yttrium fluoride (YF3) (No. 221) / r2SCAN meta-GGA / ρ_calc 2.94 g/cm³ / energy of cohesion 6.06 eV/atom [observed: YF3 (Pnma): density = 5.069 g/cm³, cohesive energy = 6.14 eV per atom (heats of formation)]
nitrogen dioxide (NO2) (No. 148), (11-20) slab / r2SCAN+rVV10 / ionization energy 7.28 eV
BaCaSi (Pnma), (001) surface / r2SCAN meta-GGA / surface formation energy 0.62 J/m2
Co2Ni6Cu2H5 (No. 164) / DFT (PBEsol) / modulus of elasticity in shear 79 GPa / Young's modulus (Y) 211 GPa
Ca2SbN3 (No. 12) / r2SCAN meta-GGA / total magnetic moment per atom 0.00 μB per atom
Fe3(PO4)(OH)6·3H2O (No. 5) / r2SCAN+U+rVV10 / bulk modulus 71 GPa
W4Tc (I4/mmm) / r2SCAN meta-GGA / E_form 0.04 eV/atom
VTeS (No. 12) / r2SCAN+rVV10 (remark: the magnetic order is undecided) / total magnetic moment per atom 0.46 μB per atom
Tl2OsCOBr2F3 (P21/c) / HSE06 hybrid DFT / calculated Eg (direct) 2.29 eV
CuNbO3 (No. 161) / r2SCAN+U / volume 11.2 Å³/atom [observed: CuNbO3 (C2/m): volume = 13.54 Å³/atom (diffraction)]
cobalt disulfide (CoS2) (No. 58), (210) slab / r2SCAN+rVV10 / surface formation energy 0.91 J/m2
NdTi5Sb (R3m) / r2SCAN meta-GGA (remark: 4f moments left out) / total magnetic moment per atom 0.03 μB per atom
Zn2SnGeP4 (No. 82) / r2SCAN meta-GGA / ρ_calc 4.36 g/cm³ / E_compound − E_competing phases 7 meV atom⁻¹ / energy of cohesion 3.23 eV/atom
Rh2O3(II)-type Fe2O3 (Pbcn) / r2SCAN+U / spontaneous weak-ferromagnetic magnetisation μ_0M 1.5 mT
Cu2ZnSiSeS3 (No. 8) / r2SCAN meta-GGA / total magnetic moment per atom 0.00 μB per atom
CoAlCr2N4 (R-3m) / r2SCAN meta-GGA / modulus of elasticity in shear 198.2 GPa / Young's modulus (Y) 483 GPa
SrZn2MoN4 (Pmn21) / r2SCAN meta-GGA / E_form -0.60 eV/atom
V2OCl4 (No. 3) / r2SCAN+U+rVV10 / E_form -1.68 eV/atom
Fe3CoRh2 (No. 164) / r2SCAN+rVV10 / ρ_calc 9.43 g/cm³ / E_compound − E_competing phases 26 meV atom⁻¹ / energy of cohesion 5.43 eV/atom / density of states at the Fermi energy 0.73 per eV per atom
ZrMnSn (No. 62) / r2SCAN meta-GGA / E_form -0.41 eV/atom
Y2MoO5(O2) (P21) / r2SCAN+rVV10 / ρ_calc 5.05 g/cm³ / E_compound − E_competing phases 87 meV atom⁻¹ / energy of cohesion 6.32 eV/atom
Ag4PtSe3 (No. 87) / r2SCAN+rVV10 / total magnetic moment per atom 0.00 μB per atom
ScHf5Nb2Mn8Fe3 (No. 187) / r2SCAN meta-GGA / ρ_calc 9.50 g/cm³ / E_compound − E_competing phases 51 meV atom⁻¹ / energy of cohesion 4.79 eV/atom / density of states at the Fermi energy 0.69 per eV per atom
Ba3MoS6 (Pbcn) / r2SCAN meta-GGA / largest atomic magnetic moment 1.11 μB / magnetization 0.00 T / ferromagnetic stabilization energy relative to the lowest competing magnetic order -3 meV per magnetic atom
KLaFe12O20 (F23) / r2SCAN+U / stabilisation energy of the lowest-energy order found (collinear or non-collinear) with respect to the candidate's own magnetic order 8.7 meV per magnetic atom / energy lowering due to spin noncollinearity with the structure frozen 12.7 meV per magnetic atom / spin-spin angle θij of the nearest noncollinear pair 122 ° / energy gain of noncollinear order over the lowest collinear state 8.7 meV per magnetic atom / noncoplanar stabilization energy relative to the most stable coplanar or collinear spin configuration 4.6 meV per magnetic atom / energy gain of the most stable spin configuration, collinear or otherwise, over ferromagnetic alignment 295 meV per magnetic atom
Fe3TiO6 (No. 8) / r2SCAN+U / largest atomic magnetic moment 3.93 μB / magnetization 0.41 T / ferromagnetic stabilization energy relative to the lowest competing magnetic order -53 meV per magnetic atom
Ta5Ge (P-3) / r2SCAN meta-GGA / volume 17.5 Å³/atom
Co3(BO3)2 (Pnnm) / r2SCAN+U / modulus of elasticity in shear 64 GPa / Young's modulus (Y) 168 GPa
ScFe10Co5Be32 (No. 216) / r2SCAN meta-GGA / ρ_calc 4.64 g/cm³ / E_compound − E_competing phases 19 meV atom⁻¹ / energy of cohesion 4.30 eV/atom / density of states at the Fermi energy 0.34 per eV per atom
Ti2CuSn (No. 129) / r2SCAN meta-GGA / calculated Eg 0.00 eV
zinc blende copper(I) chloride (No. 216) / SCAN / calculated Eg 0.91 eV [observed: band gap = 3.4 eV]
SiO2 (I-43m) / an optimally tuned hybrid / calculated Eg 10.36 eV [observed: SiO2 (phase not stated): band gap = 9.0 eV (300 K)]